[PBEsol+D3] Cd3SeTe2 (P3m1): mean atomic volume = 31.4 Å³ per atom
[LAK] Ba2TiPbO6 (Amm2) (remark: doubtful): direction-averaged hole mass m_h (harmonic mean) = 1.387 mₑ
[PET-OMat-S (machine-learned potential)] S2 Tl1 Y1 (#166), keeping the TlBiS2 lattice (remark: without LO-TO splitting): highest Γ-point phonon frequency = 244 cm⁻¹
[PET-OMAD-S (machine-learned potential)] Al1 Ga3 In4 N8 (#6): mean atomic volume = 13.2 Å³ per atom
[LDA] Cd2GaTaP4 (Pmm2): calculated E_g = 0.00 eV
[r²SCAN] BiAs (R3m) (remark: without LO-TO splitting): highest Γ-point phonon frequency = 167 cm⁻¹
[optB88-vdW] manganese phosphorus trisulfide (#12): mean atomic volume = 20.5 Å³ per atom
[r²SCAN] C1 N1 Nb1 Ti1 (#123), keeping the ZrNbCN lattice: density of states within about 0.2 eV of the Fermi energy = 0.425 states/eV per atom, mean carrier speed at the Fermi energy = 6.799 10⁵ m/s
[GGA-PBEsol] Fe1 Mn1 Ni4 Pt2 (#12): net magnetization = 1.21 Bohr magnetons per atom
[GGA-PBEsol] CsCl-type ZrRu: mean atomic volume = 16.9 Å³ per atom; vs experiment: volume = 17.21 Å³/atom (diffraction)
[PET-OMat-S+D3(BJ) (machine-learned potential)] Al1 Ga1 N7 Sc5 (#8): Voigt–Reuss–Hill shear modulus = 138.4 GPa, E_Hill = 340.2 GPa, Poisson's ratio (Hill) = 0.229, polycrystalline longitudinal elastic wave velocity v_l = 9.158 km/s, S-wave velocity of the polycrystalline material = 5.432 km/s, Θ_D (elastic) = 815.2 K
[SevenNet-l3i5 (machine-learned potential)] InNi3 (I4/mmm): Voigt–Reuss–Hill shear modulus = 48.12 GPa, E_Hill = 130.6 GPa, C11 = 202.6 GPa, C12 = 119.4 GPa, C13 = 138.8 GPa, C33 = 170.8 GPa
[GGA-PBE] Hf3NbSe8 (Pm-3m), at 4.5 GPa (remark: doubtful: the average over energy may be far from the value at the Fermi level itself, and can even change the other way): density of states within about 0.4 eV of the Fermi energy = 0.573 states/eV per atom
[revPBE] ScSbSe2Te (R3m): calculated E_g^dir = 0.712 eV
[HSE06@PBE] potassium niobate (#221), +2.25% biaxial strain in (001), no Poisson relaxation (remark: doubtful: a single step from semilocal orbitals may not be sound here): calculated E_g = 3.29 eV
[GGA-PBEsol] Nb1 Re1 S8 W2 (#25), +1.6% [001] uniaxial strain: direction-averaged hole mass m_h (harmonic mean) = 0.690 mₑ